## VS2 (P42/mnm)
PBEsol results
volume: 16.8 Å³/atom

## V9S8 (P1)
PET-OMat-S (machine-learned potential) results
volume: 15.0 Å³/atom

## TiV15 (Pm-3m)
PET-OMat-S (machine-learned potential) results
volume: 13.6 Å³/atom

## Pd2CoSn4 (C2/m)
PET-MAD-S 1.6 (machine-learned potential) results
volume: 19.9 Å³/atom

## K2HfPoO6 (Fm-3m)
SCAN+rVV10 results
volume: 13.6 Å³/atom

## RbBrF (I4/mmm)
LDA results
volume: 24.6 Å³/atom

## chalcopyrite silver indium ditelluride, +0.5% (100) biaxial strain
CHGNet 0.3.0 (machine-learned potential) results
volume: 35.2 Å³/atom
measured: unstrained AgInTe2 (I-42d): volume 33.02 Å³/atom (diffraction)

## In2Ga4TeS3Se2 (Cm)
r2SCAN+D3(BJ) results
volume: 25.7 Å³/atom

## Pb4ZnS5 (R-3m)
HSE06 results
volume: 24.3 Å³/atom

## C4H4Cl2HgN2O (P21/c), under 3 GPa
HSE06+D3 results
volume: 11.8 Å³/atom
measured: C4H4Cl2HgN2O (P21/c) at ambient pressure: volume 13.60 Å³/atom (295 K, diffraction)

## Al4BP5 (I-4m2)
GFN1-xTB (tight binding) results
volume: 19.5 Å³/atom

## Pd2Cu3 (I4/mmm)
PET-MAD-S 1.6 (machine-learned potential) results
volume: 12.9 Å³/atom